Simulation summary

## CaNiSi2 in Cmcm
DFT-PBEsol results
remark: doubtful: the k-mesh, or the interpolation on it, may be too coarse
cell length a: 3.860 Å
lattice parameter c: 10.46 Å

## tetragonal KTl2TaSe4 in I-42m, point defect Cd_Tl, 12.5% Cd doping
DFT (r2SCAN) results
cell length a: 7.884 Å
lattice parameter c: 8.091 Å
avg. dopant–NN distance (4 neighbors): 2.916 Å
change in average atomic volume: -1.642 %

## wurtz-kesterite Li2ZnSnSe4, point defect Ag_Li (site 1 of 2), 1/8 substitution
hybrid DFT (HSE06) results
cell length a: 6.766 Å
cell length b: 7.092 Å
lattice parameter c: 10.79 Å
avg. dopant–NN distance (4 neighbors): 2.666 Å
change in average atomic volume: 0.898 %

## tetragonal LaRh2P2 in P4/nmm
DFT (r2SCAN) results
cell length a: 4.199 Å
lattice parameter c: 9.614 Å
D_calc: 7.966 g cm⁻³
average nearest-neighbor distance: 2.550 Å
minimum nearest-neighbour distance: 2.349 Å

## rhombohedral TaNb4VN6 in R3, point defect Ti_V, 1/4 substitution
DFT (r2SCAN) results
cell length a: 5.100 Å
lattice parameter c: 16.55 Å
avg. dopant–NN distance (6 neighbors): 2.185 Å
change in average atomic volume: 0.311 %

## monoclinic Y8CoAg2 in C2/m
DFT (r2SCAN) results
cell length a: 17.45 Å
cell length b: 5.246 Å
lattice parameter c: 6.779 Å
D_calc: 5.546 g cm⁻³
average nearest-neighbor distance: 2.860 Å
conventional unit cell angle β: 107.9 degrees

## monoclinic Ti2HgCl4 in C2/m
r2SCAN+D3(BJ) results
cell length a: 18.17 Å
cell length b: 3.222 Å
lattice parameter c: 5.829 Å
conventional unit cell angle β: 92.56 degrees

## monoclinic SnPb20S15Se6 in Cm
DFT-PBEsol results
cell length a: 7.283 Å
cell length b: 12.63 Å
lattice parameter c: 24.18 Å

## tetragonal copper selenophosphate in I-42m, point defect Ge_P, 1/4 substitution
DFT (r2SCAN) results
cell length a: 5.497 Å
lattice parameter c: 10.92 Å
avg. dopant–NN distance (4 neighbors): 2.390 Å
change in average atomic volume: 0.824 %

## cubic perovskite rubidium nickel fluoride, point defect Li_Ni, 1/6 substitution
DFT (r2SCAN) results
cell length a: 4.059 Å
change in average atomic volume: -0.107 %

## NiAs-type AlAs in P63/mmc, Ge substituting for Al, 1 in 24
DFT (r2SCAN) results
cell length a: 3.761 Å
lattice parameter c: 5.933 Å
avg. dopant–NN distance (6 neighbors): 2.670 Å
change in average atomic volume: 0.544 %

## tetragonal Zr2MnIr2NiAl2 in P-4m2, point defect Ta_Zr, 1/8 substitution
DFT (r2SCAN) results
cell length a: 4.372 Å
lattice parameter c: 6.229 Å
avg. dopant–NN distance (8 neighbors): 2.619 Å
change in average atomic volume: -0.690 %

## trigonal Mo3VSeTe7 in P3m1
r2SCAN+rVV10 results
cell length a: 3.524 Å
lattice parameter c: 27.97 Å

## monoclinic La6CN2O3 in C2/m, point defect F_O (site 1 of 2), 16.7% F doping
DFT (r2SCAN) results
cell length a: 16.22 Å
cell length b: 3.738 Å
lattice parameter c: 7.431 Å
avg. dopant–NN distance (6 neighbors): 2.712 Å
change in average atomic volume: 0.229 %

## monoclinic bismuth orthoborate in P2_1/c
hybrid DFT (HSE06) results
cell length a: 6.623 Å
cell length b: 5.068 Å
lattice parameter c: 8.430 Å
D_calc: 6.640 g cm⁻³
average nearest-neighbor distance: 1.531 Å
conventional unit cell angle β: 108.8 degrees
measured: a = 6.585, b = 5.027, c = 8.349 Å (experimental cell quoted from Z. Naturforsch. B 59, on the paper's own axes)

## Mn2CoPtNi2Al2 in P-4m2, Mo substituting for Mn, 1 in 8
DFT-PBEsol results
cell length a: 3.837 Å
lattice parameter c: 6.688 Å
avg. dopant–NN distance (12 neighbors): 2.619 Å
change in average atomic volume: 0.797 %

## triclinic ReSi5N8 in P1, closely spaced impurity pair
hybrid DFT (HSE06) results
cell length a: 5.739 Å
cell length b: 7.874 Å
lattice parameter c: 7.844 Å
shortest Re–Re distance: 2.453 Å

## monoclinic V3Mo8 in C2/m
DFT (r2SCAN) results
cell length a: 9.814 Å
cell length b: 3.104 Å
lattice parameter c: 11.17 Å
D_calc: 9.306 g cm⁻³
average nearest-neighbor distance: 2.680 Å
conventional unit cell angle β: 105.2 degrees

## rhombohedral Pb2Sn2SSe3 in R-3m
DFT (r2SCAN) results
cell length a: 4.277 Å
lattice parameter c: 41.94 Å

## HfTa3N6 in P21/m
DFT (r2SCAN) results
cell length a: 8.541 Å
cell length b: 3.075 Å
lattice parameter c: 8.711 Å

## orthorhombic calcium hexafluorozirconate in Cmme, point defect Sr_Ca, 1/4 substitution
DFT (r2SCAN) results
cell length a: 7.515 Å
cell length b: 10.67 Å
lattice parameter c: 5.209 Å
avg. dopant–NN distance (6 neighbors): 2.422 Å
change in average atomic volume: 1.985 %

## tetragonal CoIn6 in P4/mmm
DFT (r2SCAN) results
cell length a: 4.465 Å
lattice parameter c: 8.114 Å

## Sr2Ir4InGe3 in P-4m2
DFT (r2SCAN) results
cell length a: 4.297 Å
lattice parameter c: 10.56 Å

## 1T-silicon ditelluride in P-3m1, point defect Al_Si, 4.17% Al doping
r2SCAN+D3(BJ) results
cell length a: 3.784 Å
lattice parameter c: 6.732 Å
avg. dopant–NN distance (6 neighbors): 2.762 Å
change in average atomic volume: 0.010 %

## monoclinic Hg2ZnSTe2 in Cm
DFT-PBEsol results
cell length a: 14.47 Å
cell length b: 4.339 Å
lattice parameter c: 12.29 Å

## monoclinic La2Rh2In3 in C2/m
DFT (r2SCAN) results
cell length a: 10.31 Å
cell length b: 4.506 Å
lattice parameter c: 7.671 Å
conventional unit cell angle β: 112.9 degrees

## orthorhombic Sn3ZnO4 in Amm2, point defect Ga_Zn (site 1 of 2), 1/4 substitution
r2SCAN+D3(BJ) results
cell length a: 3.770 Å
cell length b: 7.564 Å
lattice parameter c: 18.89 Å
avg. dopant–NN distance (4 neighbors): 2.023 Å
change in average atomic volume: -1.552 %

## monoclinic Ca2YPt9 in C2/m
DFT (r2SCAN) results
cell length a: 9.259 Å
cell length b: 5.346 Å
lattice parameter c: 9.393 Å

## monoclinic Mg5Zn3 in C2/m, point defect Au_Zn (next to 8 Mg and 4 Zn), 1/12 substitution
DFT-PBEsol results
cell length a: 6.212 Å
cell length b: 6.205 Å
lattice parameter c: 8.287 Å
avg. dopant–NN distance (12 neighbors): 2.913 Å
change in average atomic volume: -0.010 %

## monoclinic TiCu3O4 in Cm
DFT (r2SCAN) results
cell length a: 11.72 Å
cell length b: 2.949 Å
lattice parameter c: 7.263 Å
D_calc: 5.052 g cm⁻³
average nearest-neighbor distance: 1.822 Å
conventional unit cell angle β: 127.6 degrees

## tetragonal RuAl2 in I4/mmm, point defect Hg_Al, 25% Hg doping
DFT (r2SCAN) results
cell length a: 3.121 Å
lattice parameter c: 9.194 Å
avg. dopant–NN distance (14 neighbors): 2.902 Å
change in average atomic volume: 8.790 %

## hexagonal Y3NiAl3Ge2 in P-62m
DFT (r2SCAN) results
cell length a: 6.938 Å
lattice parameter c: 4.161 Å
D_calc: 5.281 g cm⁻³
average nearest-neighbor distance: 2.704 Å
minimum nearest-neighbour distance: 2.606 Å
measured: a = 6.948, c = 4.157 Å (ordered Fe2P-type variant)